DFT-r2SCAN gives LaCoN3 (space group P4bm) a bulk modulus of 153 GPa.
r2SCAN+rVV10 gives Tl4SnSe3 (space group No. 140) a bulk modulus of 40 GPa.
DFT-r2SCAN predicts that Li4YAs2 (space group No. 166) has a bulk modulus of 52 GPa.
DFT-r2SCAN gives B1 ZnO a bulk modulus of 193 GPa. Experimentally, it has a bulk modulus of 202.5 GPa (powder, 300 K, high-pressure X-ray diffraction).
DFT-r2SCAN gives Nb3Co2Si (space group No. 227) a bulk modulus of 202 GPa.
r2SCAN+U gives Na3NiO3 (space group No. 2) a bulk modulus of 56 GPa.
DFT-r2SCAN predicts that BiZnVO5 (space group P21/c) has a bulk modulus of 73 GPa.
DFT-r2SCAN gives Tb2Rh3Sn5 (space group No. 36) a bulk modulus of 110 GPa.